Calculated properties

trigonal ordered MoVS2.5Se1.5 [P3m1]
functional: PBE+D3(BJ)
lattice constant a: 3.194 Å
lattice constant c: 24.25 Å
density: 5.358 g/cm³
mean distance to the nearest neighbour: 2.402 Å
shortest distance from Mo to its first shell of neighbours: 2.398 Å
longest distance from Mo to its first shell of neighbours: 2.522 Å

orthorhombic W4Ag [Fmmm]
functional: PBE
lattice constant a: 3.180 Å
lattice constant b: 4.474 Å
lattice constant c: 23.12 Å
density: 17.03 g/cm³
mean distance to the nearest neighbour: 2.736 Å
shortest distance from Ag to its first shell of neighbours: 2.744 Å

NiMn [P4/mmm], -0.75% uniaxial strain along [001]
functional: PBEsol
lattice constant a: 2.487 Å
lattice constant c: 3.546 Å
density: 8.607 g/cm³
mean distance to the nearest neighbour: 2.487 Å
shortest distance from Ni to its first shell of neighbours: 2.487 Å
longest distance from Ni to its first shell of neighbours: 2.497 Å
lab value: unstrained NiMn (L1_0, P4/mmm): a = 2.6, c = 3.55 Å (small primitive tetragonal cell)

SnGeTiSiO8 [I-4m2], at 10 GPa
functional: PBEsol
lattice constant a: 6.263 Å
lattice constant c: 6.265 Å
density: 5.342 g/cm³
mean distance to the nearest neighbour: 1.750 Å
mean distance from the Sn site to its 4 nearest neighbours: 1.951 Å

Ta2N [P-31m], -1.2% uniaxial strain along [0001]
functional: PBE
lattice constant a: 5.337 Å
lattice constant c: 4.902 Å
density: 15.49 g/cm³
mean distance to the nearest neighbour: 2.154 Å
shortest distance from Ta to its first shell of neighbours: 2.150 Å
longest distance from Ta to its first shell of neighbours: 2.169 Å
lab value: unstrained Ta2N (hexagonal, P63/mmc): density = 15.6 g/cm³; unstrained Ta2N (β, P-31m): a = 5.285, c = 4.919 Å

monoclinic Cr3SnO8 [C2/m]
functional: LDA
lattice constant a: 8.812 Å
lattice constant b: 5.923 Å
lattice constant c: 4.483 Å
density: 5.715 g/cm³
mean distance to the nearest neighbour: 1.885 Å
β of the conventional cell: 90.31 °

Nb2WRuO8 [Cmm2]
functional: PBE
lattice constant a: 6.898 Å
lattice constant b: 6.951 Å
lattice constant c: 5.751 Å
density: 7.212 g/cm³
mean distance to the nearest neighbour: 1.997 Å

orthorhombic YGe3 [Cmcm], -1% biaxial strain in the (001) plane
functional: r²SCAN
lattice constant a: 3.984 Å
lattice constant b: 20.89 Å
lattice constant c: 3.921 Å
density: 6.244 g/cm³
mean distance to the nearest neighbour: 2.598 Å
shortest distance from Ge to its first shell of neighbours: 2.460 Å

CuPt-ordered In0.5Ga0.5P, at 1 GPa
functional: PBEsol
lattice constant a: 3.980 Å
lattice constant c: 19.60 Å
density: 4.566 g/cm³
mean distance to the nearest neighbour: 2.392 Å

monoclinic NaVO2 [C2/m]
functional: PBEsol
lattice constant a: 5.075 Å
lattice constant b: 2.906 Å
lattice constant c: 5.700 Å
density: 4.393 g/cm³
mean distance to the nearest neighbour: 2.087 Å
β of the conventional cell: 107.7 °
lab value: a = 5.222, b = 2.975, c = 5.649 Å (powder, 20 K, diffraction, on the paper's own axes)

rhombohedral PbSnPBi [R3m], at 3 GPa
functional: PBE
lattice constant a: 4.773 Å
lattice constant c: 18.98 Å
density: 7.528 g/cm³
mean distance to the nearest neighbour: 2.788 Å
shortest distance from Sn to its first shell of neighbours: 2.806 Å
longest distance from Sn to its first shell of neighbours: 2.996 Å

cubic Eu3Zn3Sb4 [I-43d]
functional: PBE+U
lattice constant a: 10.19 Å

cubic CaLaTi2O6 [Fm-3m], at 1.5 GPa
functional: PBE
lattice constant a: 7.829 Å
density: 5.131 g/cm³
mean distance to the nearest neighbour: 2.119 Å
shortest distance from O to its first shell of neighbours: 1.957 Å
longest distance from O to its first shell of neighbours: 1.957 Å
change in volume: -0.815 %

trigonal Ge2Si [P3m1], +1.5% uniaxial strain along [11-20]
functional: PBEsol
lattice constant a: 3.964 Å
lattice constant c: 19.33 Å
density: 4.337 g/cm³
mean distance to the nearest neighbour: 2.413 Å
shortest distance from Si to its first shell of neighbours: 2.400 Å
longest distance from Si to its first shell of neighbours: 2.432 Å

monoclinic ordered Sn0.1Ge0.8Si0.1 [Cm]
functional: PBEsol
lattice constant a: 13.44 Å
lattice constant b: 4.060 Å
lattice constant c: 9.925 Å
density: 5.130 g/cm³
mean distance to the nearest neighbour: 2.450 Å
β of the conventional cell: 119.5 °

Cu2WS4 [P-42m]
functional: PBE+D3(BJ)
lattice constant a: 5.379 Å
lattice constant c: 5.065 Å
density: 4.976 g/cm³
mean distance to the nearest neighbour: 2.261 Å
shortest distance from W to its first shell of neighbours: 2.243 Å
longest distance from W to its first shell of neighbours: 2.243 Å
lab value: a = 5.424, c = 5.234 Å (powder, X-ray diffraction)

orthorhombic Cs2SnBr3I3 [Fmm2]
functional: PBE
lattice constant a: 11.61 Å
lattice constant b: 11.70 Å
lattice constant c: 11.77 Å
density: 4.174 g/cm³
mean distance to the nearest neighbour: 3.066 Å

tetragonal Sr4WCr3O12 [P4/mmm]
functional: PBE+U
lattice constant a: 5.562 Å
lattice constant c: 7.970 Å

monoclinic Pt3NiGe2Si2 [Pm], +3% biaxial strain in the (100) plane
functional: PBEsol
lattice constant a: 5.316 Å
lattice constant b: 3.703 Å
lattice constant c: 6.218 Å
density: 11.47 g/cm³
mean distance to the nearest neighbour: 2.416 Å
shortest distance from Si to its first shell of neighbours: 2.358 Å

L12 TaIr3 [Pm-3m]
functional: PBE
lattice constant a: 3.924 Å
density: 20.82 g/cm³
mean distance to the nearest neighbour: 2.775 Å
lab value: a = 3.886 Å (diffraction), density = 20.6 g/cm³ (approximate)

orthorhombic TiTaSi4 [F222]
functional: PBE
lattice constant a: 4.812 Å
lattice constant b: 8.326 Å
lattice constant c: 8.633 Å
density: 6.552 g/cm³
mean distance to the nearest neighbour: 2.549 Å

delta2-molybdenum mononitride
functional: PBE
lattice constant a: 2.857 Å
lattice constant c: 5.673 Å
density: 9.104 g/cm³
mean distance to the nearest neighbour: 2.176 Å
shortest distance from Mo to its first shell of neighbours: 2.176 Å
longest distance from Mo to its first shell of neighbours: 2.176 Å
lab value: MoN (hexagonal): density = 9.2 g/cm³ (298 K)

orthorhombic ordered PbZr0.5Ti0.5O3 [Amm2]
functional: PBE
lattice constant a: 4.026 Å
lattice constant b: 8.028 Å
lattice constant c: 8.880 Å
density: 7.515 g/cm³
mean distance to the nearest neighbour: 2.039 Å

CaHfAl5Sb5 [Cm], -0.5% biaxial strain in the (010) plane
functional: PBEsol
lattice constant a: 13.77 Å
lattice constant b: 4.011 Å
lattice constant c: 10.94 Å
density: 5.904 g/cm³
mean distance to the nearest neighbour: 2.814 Å
shortest distance from Sb to its first shell of neighbours: 2.690 Å